Computed values

## AsAuSe₂Y₄ in #2
PET-OMAD-S (machine-learned potential) results
bulk modulus K: 80 GPa

## Fe-Ni compound Fe₂Ni in #71
MACE-MPA-0 (machine-learned potential) results
bulk modulus K: 145 GPa
lab value: Fe2Ni (alloy, Fm-3m): bulk modulus 101.6 GPa (298 K, adiabatic)